Computed values

Formula  Space group  Functional  Mean atomic volume [Å3/atom]  experimental value
Mn1 Na1 O4 Pb1  Imma, no. 74  r²SCAN+U  13.4  -
Au1 Ba1 Mg4 Zn2  R-3m, no. 166  DFT (r2SCAN)  24.2  -
BaMnGe2S6  C2/c  DFT (r2SCAN)  23.6  -
Ti4CuGaN2  P-6m2  DFT (r2SCAN)  12.6  -
Cu4 Ga2 Mg1 Sc1  P4/mmm, no. 123  DFT (r2SCAN)  14.1  -
cesium hexafluoroantimonate (CsSbF6)  R-3m, no. 166  DFT (r2SCAN)  18.9  CsSbF6 (R-3): volume = 18.62 Å³/atom (diffraction)
In2 Sc5 Te2  Cmce, no. 64  DFT (r2SCAN)  24.1  -
Cl6 Pu1 Ra1  R-3, no. 148  r²SCAN+rVV10  32.5  -